Compound  Space group  System  Method  Remark  Result  measured
D019 Fe3Ge  P63/mmc  +1.2% uniaxial strain along [0001]  PBEsol+DMFT  -  calculated bandgap 0.00 eV  -
Li3Nb2S11  C2/c  -  DFT (LDA)  -  me* 1.33 mₑ  -
HgNdOP  R-3m  -  DFT-PBEsol  -  cell volume per atom 19.0 Å³/atom  -
Mo2NbO8  P-3m1  -  rev-vdW-DF2  -  formation energy from the elements -2.30 eV per atom  -
Ag2Cd2GaIn  Pm  (001) plane strained biaxially by +1.2%  DFT-HSE06  doubtful: it relaxed to a cell whose proportions differ from the given one's by over 8%  cell volume per atom 20.7 Å³/atom  -
Al3Cd7  C2/m  -  DFT-PBEsol  doubtful: the k-mesh, or the interpolation on it, may be too coarse  density of states N(E) averaged over approximately EF ± 0.2 eV 0.337 states/eV per atom  -
Ti2Cu6B  Fm-3m  -  BEEF-vdW  -  density of states N(E) averaged over approximately EF ± 0.2 eV 1.257 states/eV per atom  -
C17H10FN3O2  P-1  3 GPa  DFT (LDA)  -  calculated lowest direct bandgap 2.092 eV  -
Ca2CuO8Si2Sr  P-3m1  -  MACE-MPA-0 (machine-learned potential)  -  formation energy from the elements -2.73 eV per atom  -
stillwellite-type BO5PPb  -  -  MACE-MPA-0 (machine-learned potential)  -  cell volume per atom 12.4 Å³/atom  volume = 11.55 Å³/atom (diffraction)
Al2As2In3Sb3  R3m  -  SevenNet-l3i5 (machine-learned potential)  -  cell volume per atom 30.9 Å³/atom  -
Cs2F6Pb  Fm-3m  -  DFT-PBEsol  -  Poisson's ratio from the Hill-averaged bulk and shear moduli 0.328; aggregate compressional wave velocity VP 1.988 km s⁻¹; S-wave velocity of the polycrystalline material 1.006 km s⁻¹; θD from elastic constants 120.1 K  -